First-principles data

r²SCAN+rVV10 gives Li2CaSnS4 in I-42m a V/N of 21.0 Å³ per atom.
r²SCANh predicts that Hf₃O₃N₂ in Cmcm has a V/N of 13.9 Å³ per atom.
r2SCAN gives WC-type NbN a V/N of 10.9 Å³ per atom. As measured, it has a volume of 10.44 Å³/atom (diffraction).
r2SCAN predicts that TcCo₃Si₄ in R3 has a V/N of 11.5 Å³ per atom.
r²SCAN+U predicts that Bi₂MnO₄ in P4/ncc has a V/N of 16.2 Å³ per atom.
PBEsol predicts that LaZnSi3 in I4mm has a V/N of 18.4 Å³ per atom.
r2SCAN predicts that ReTeSe in F-43m has a V/N of 22.7 Å³ per atom.
r²SCAN+U gives NiSi(BO₃)₂ in R-3 a V/N of 8.1 Å³ per atom.